MgCo4O8 in R3m by PBEsol -> unit cell dimension a 5.603 angstrom, lattice parameter c 14.26 angstrom, volumetric mass density 4.987 g/cm^3, mean nearest-neighbor separation 1.851 angstrom
MoWTe<sub>4</sub> in P-6m2, #187, under 3 GPa pressure by PBE+D3(BJ) -> unit cell dimension a 3.442 angstrom, lattice parameter c 13.33 angstrom, volumetric mass density 9.594 g/cm^3, mean nearest-neighbor separation 2.699 angstrom, mean bond length between the W site and its 6 nearest neighbours 2.704 angstrom
Sn<sub>2</sub>GeSi<sub>2</sub> in Imm2, #44, +1.2% [100] uniaxial strain by r2SCAN -> unit cell dimension a 4.202 angstrom, lattice constant b 4.203 angstrom, lattice parameter c 29.79 angstrom, volumetric mass density 4.625 g/cm^3, mean nearest-neighbor separation 2.519 angstrom, shortest center-to-vertex distance in the Sn coordination polyhedron 2.587 angstrom
rhodochrosite (manganous carbonate) by PBE (remark: not the ground state) -> unit cell dimension a 4.805 angstrom, lattice parameter c 15.79 angstrom, volumetric mass density 3.626 g/cm^3, mean nearest-neighbor separation 1.478 angstrom, shortest center-to-vertex distance in the Mn coordination polyhedron 2.210 angstrom, distance from Mn to its farthest first-shell neighbor 2.210 angstrom; vs experimental value: a = 4.74 Å (rhodochrosite), density 3.7 g/cm³ (rhodochrosite, at STP)
CoNiSi<sub>4</sub> in P4/mmm, #123, (001) biaxial strain, ε = -3% by PBEsol -> unit cell dimension a 3.661 angstrom, lattice parameter c 5.533 angstrom, volumetric mass density 5.149 g/cm^3, mean nearest-neighbor separation 2.283 angstrom, shortest center-to-vertex distance in the Co coordination polyhedron 2.278 angstrom, distance from Co to its farthest first-shell neighbor 2.278 angstrom
InVTe3 in P3m1, +1% biaxial strain in the (0001) plane by PBE+D3(BJ) -> unit cell dimension a 4.151 angstrom, lattice parameter c 9.972 angstrom, volumetric mass density 6.120 g/cm^3, mean nearest-neighbor separation 2.773 angstrom, shortest center-to-vertex distance in the Te coordination polyhedron 2.759 angstrom, distance from Te to its farthest first-shell neighbor 2.803 angstrom
SnReS4 in P2/m, at 2 GPa by r²SCAN+rVV10 -> unit cell dimension a 5.360 angstrom, lattice constant b 3.361 angstrom, lattice parameter c 6.452 angstrom, volumetric mass density 6.197 g/cm^3, mean nearest-neighbor separation 2.411 angstrom, shortest center-to-vertex distance in the Sn coordination polyhedron 2.581 angstrom
Rb2Fe3Ge5O14 in P-1 by PBE+U -> unit cell dimension a 6.248 angstrom, lattice constant b 7.221 angstrom, lattice parameter c 7.929 angstrom
4H-SrMnO<sub>3</sub> in P6<sub>3</sub>/mmc, #194, (0001) biaxial strain, ε = -3% by PBE (remark: not the ground state) -> unit cell dimension a 5.340 angstrom, lattice parameter c 9.330 angstrom, volumetric mass density 5.494 g/cm^3, mean nearest-neighbor separation 2.047 angstrom, shortest center-to-vertex distance in the O coordination polyhedron 1.879 angstrom, distance from O to its farthest first-shell neighbor 1.911 angstrom; vs experimental value: unstrained SrMnO3 (4H hexagonal perovskite, P63/mmc): a = 5.454, c = 9.092 Å (powder, diffraction)
MnIn2TiO6 in P-6m2 by LDA -> unit cell dimension a 3.317 angstrom, lattice parameter c 11.92 angstrom, volumetric mass density 6.265 g/cm^3, mean nearest-neighbor separation 1.972 angstrom, shortest center-to-vertex distance in the O coordination polyhedron 1.912 angstrom, distance from O to its farthest first-shell neighbor 2.209 angstrom
BiFeO<sub>2</sub>S in Pmm2, #25 by rev-vdW-DF2 -> unit cell dimension a 3.511 angstrom, lattice constant b 4.342 angstrom, lattice parameter c 4.996 angstrom, volumetric mass density 7.171 g/cm^3, mean nearest-neighbor separation 2.054 angstrom
tetragonal LaOBiS<sub>2</sub>, -0.75% [110] uniaxial strain by PBE+D3(BJ) -> unit cell dimension a 4.007 angstrom, lattice parameter c 13.96 angstrom, volumetric mass density 6.340 g/cm^3, mean nearest-neighbor separation 2.516 angstrom, shortest center-to-vertex distance in the S coordination polyhedron 2.502 angstrom, distance from S to its farthest first-shell neighbor 2.863 angstrom; vs experimental value: unstrained LaOBiS2 (tetragonal layered, CeOBiS2 type, P4/nmm): a = 4.065, c = 13.861 Å (300 K, synchrotron powder XRD)
In2O3 in Pbcn, -1% biaxial strain in the (100) plane by PBE -> unit cell dimension a 8.176 angstrom, lattice constant b 5.537 angstrom, lattice parameter c 5.628 angstrom, volumetric mass density 7.237 g/cm^3, mean nearest-neighbor separation 2.158 angstrom, shortest center-to-vertex distance in the In coordination polyhedron 2.152 angstrom; vs experimental value: In2O3 (Pbcn): a = 7.929, b = 5.482, c = 5.59 Å (powder, on the paper's own axes); unstrained In2O3 (cubic, Ia-3): density 7040 kg/m³
chalcopyrite CuGaSe2 in I-42d, +2.4% biaxial strain in the (001) plane by r2SCAN -> unit cell dimension a 5.745 angstrom, lattice parameter c 10.78 angstrom, volumetric mass density 5.435 g/cm^3, mean nearest-neighbor separation 2.435 angstrom, shortest center-to-vertex distance in the Ga coordination polyhedron 2.444 angstrom, distance from Ga to its farthest first-shell neighbor 2.444 angstrom; vs experimental value: unstrained CuGaSe2 (chalcopyrite, I-42d): a = 5.61 Å (300 K), density 5.56 g/cm³
TiVO<sub>4</sub> in Pmmm, #47, (001) biaxial strain, ε = -0.5% by PBE -> unit cell dimension a 2.895 angstrom, lattice constant b 6.501 angstrom, lattice parameter c 6.555 angstrom, volumetric mass density 4.382 g/cm^3, mean nearest-neighbor separation 1.935 angstrom, shortest center-to-vertex distance in the Ti coordination polyhedron 1.929 angstrom
NbRu<sub>2</sub>IrO<sub>8</sub> in Imm2, #44, under 10 GPa pressure by r2SCAN -> unit cell dimension a 6.369 angstrom, lattice constant b 6.484 angstrom, lattice parameter c 6.108 angstrom, volumetric mass density 8.101 g/cm^3, mean nearest-neighbor separation 1.944 angstrom, distance from Ir to its farthest first-shell neighbor 1.977 angstrom
InBiGaAlSb4 in Aem2, -3% biaxial strain in the (100) plane by r2SCAN -> unit cell dimension a 9.432 angstrom, lattice constant b 8.807 angstrom, lattice parameter c 12.86 angstrom, volumetric mass density 5.643 g/cm^3, mean nearest-neighbor separation 2.728 angstrom, shortest center-to-vertex distance in the Ga coordination polyhedron 2.653 angstrom
Hf3TiO8 in Cmmm by PBE -> unit cell dimension a 7.107 angstrom, lattice constant b 10.07 angstrom, lattice parameter c 3.570 angstrom, volumetric mass density 9.243 g/cm^3, mean nearest-neighbor separation 2.154 angstrom
CoZnAsBr in R3m, -2.4% biaxial strain in the (0001) plane by PBEsol -> unit cell dimension a 3.414 angstrom, lattice parameter c 22.40 angstrom, volumetric mass density 6.150 g/cm^3, mean nearest-neighbor separation 2.305 angstrom, shortest center-to-vertex distance in the Br coordination polyhedron 2.365 angstrom, distance from Br to its farthest first-shell neighbor 2.581 angstrom
δ-VN by PBEsol -> unit cell dimension a 4.088 angstrom, volumetric mass density 6.315 g/cm^3, mean nearest-neighbor separation 2.044 angstrom; vs experimental value: a = 4.1 Å (fcc), density 6.13 g/cm³ (298 K)
TaSbSe<sub>5</sub> in Pm, #6, under 1 GPa pressure by PBE+D3(BJ) -> unit cell dimension a 5.775 angstrom, lattice constant b 3.926 angstrom, lattice parameter c 8.932 angstrom, volumetric mass density 5.802 g/cm^3, mean nearest-neighbor separation 2.539 angstrom, shortest center-to-vertex distance in the Sb coordination polyhedron 2.603 angstrom
Cs<sub>6</sub>AuCuO<sub>2</sub> in P-6m2, #187, (0001) biaxial strain, ε = -0.5% by PBEsol -> unit cell dimension a 7.694 angstrom, volumetric mass density 5.076 g/cm^3, mean nearest-neighbor separation 2.974 angstrom, shortest center-to-vertex distance in the Cs coordination polyhedron 2.756 angstrom, distance from Cs to its farthest first-shell neighbor 2.756 angstrom
K6NiBi5 in Pmmn by PBE -> unit cell dimension a 5.578 angstrom, lattice constant b 14.92 angstrom, lattice parameter c 11.93 angstrom
MoSi2-type OsAl<sub>2</sub> by PBE -> unit cell dimension a 3.184 angstrom, lattice parameter c 8.335 angstrom, volumetric mass density 9.599 g/cm^3, mean nearest-neighbor separation 2.625 angstrom, shortest center-to-vertex distance in the Os coordination polyhedron 2.625 angstrom, distance from Os to its farthest first-shell neighbor 3.184 angstrom; vs experimental value: a = 3.162, c = 8.302 Å
Al3B5N8 in P3m1 by PBE+D3(BJ) -> unit cell dimension a 2.619 angstrom, lattice parameter c 26.22 angstrom, volumetric mass density 2.635 g/cm^3, mean nearest-neighbor separation 1.634 angstrom
MgCo3C2 in P6422 by PBE -> unit cell dimension a 4.884 angstrom, lattice parameter c 8.311 angstrom
Ba<sub>2</sub>Au<sub>3</sub>Sb<sub>3</sub>O<sub>8</sub> in R32, #155 by PBE -> unit cell dimension a 9.066 angstrom, lattice parameter c 11.23 angstrom, volumetric mass density 8.469 g/cm^3, mean nearest-neighbor separation 2.268 angstrom
TiMoAl<sub>2</sub> in Pmmm, #47, under 3 GPa pressure by PBEsol -> unit cell dimension a 2.708 angstrom, lattice constant b 4.075 angstrom, lattice parameter c 5.421 angstrom, volumetric mass density 5.489 g/cm^3, mean nearest-neighbor separation 2.685 angstrom, mean bond length between the Mo site and its 12 nearest neighbours 2.760 angstrom
IrCoNi<sub>2</sub>Si<sub>4</sub> in Pm, #6 by PBEsol -> unit cell dimension a 5.247 angstrom, lattice constant b 3.244 angstrom, lattice parameter c 5.813 angstrom, volumetric mass density 8.071 g/cm^3, mean nearest-neighbor separation 2.292 angstrom, interaxial angle β in the conventional cell 90.20 degrees
Co<sub>2</sub>NiAl<sub>3</sub> in P-3m1, #164 by PBE -> unit cell dimension a 4.060 angstrom, lattice parameter c 4.972 angstrom, volumetric mass density 6.024 g/cm^3, mean nearest-neighbor separation 2.476 angstrom
ZnV<sub>2</sub>O<sub>6</sub> in C2, #5 by PBEsol -> unit cell dimension a 9.773 angstrom, lattice constant b 3.598 angstrom, lattice parameter c 6.737 angstrom, volumetric mass density 3.723 g/cm^3, mean nearest-neighbor separation 1.737 angstrom, interaxial angle β in the conventional cell 97.61 degrees; vs experimental value: density 4350 kg/m³
TiMoN<sub>2</sub> in C2/m, #12 by PBEsol -> unit cell dimension a 9.812 angstrom, lattice constant b 5.657 angstrom, lattice parameter c 5.537 angstrom, volumetric mass density 7.427 g/cm^3, mean nearest-neighbor separation 2.128 angstrom, interaxial angle β in the conventional cell 90.01 degrees